As measured, MnSb2O6 (trigonal chiral layered, P321) has a saturation moment per atom of 0.5444 μB (powder, in a saturating field, 2.4 K, pulsed-field magnetisation). MnSb$_{2}$O$_{6}$ (manganese antimonate) (space group P4$_{2}$/mnm) was studied in r2SCAN, where its total magnetic moment per atom equals 0.0 μB/atom.
Si5P3H (space group R3m) was studied in r2SCAN, where its total magnetic moment per atom equals 0.0 μB/atom.